DFT results

compound; symmetry; case; theory; remark; result; measured
tetragonal RbLaTiO4; I4mm; -; PBEsol; doubtful; conduction-band effective mass 0.95 mₑ; -
As; -; sheet, +1% uniaxial strain in its plane, at right angles to a shortest lattice vector; PBEsol; doubtful: the gap is so narrow that the bands may be inverted; harmonic mean of the directional hole effective masses 0.045 mₑ; -
hexagonal diamond Si; P6_3/mmc; -; PBEsol; -; calculated band gap 0.27 eV; band gap = 1.2 eV (4-layer polytype, optical transmission)
orthorhombic PtCu3Al8; C222; (100)-plane biaxial strain: -3%, cell clamped out of plane; PBEsol; doubtful; E(ε) − E(0) 26.00 meV per atom; -
tetragonal AuCl; P4_2/ncm; -; PBE+D3(BJ); -; softest optical mode frequency at q = 0 (negative if unstable) 26.61 cm⁻¹; -
Mn2FeCo; P4/mmm; -; MEAM (force field); without LO-TO splitting; highest Γ-point phonon frequency 244 cm⁻¹; -
MnFe5Se6; P-3m1; +1.2% biaxial strain in the (0001) plane; MACE-MPA-0 (machine-learned potential); -; cell volume per atom 16.6 Å3/atom; -
rhombohedral Y2CdP2Br2; R3m; -; PBE; -; cell volume per atom 30.0 Å3/atom; -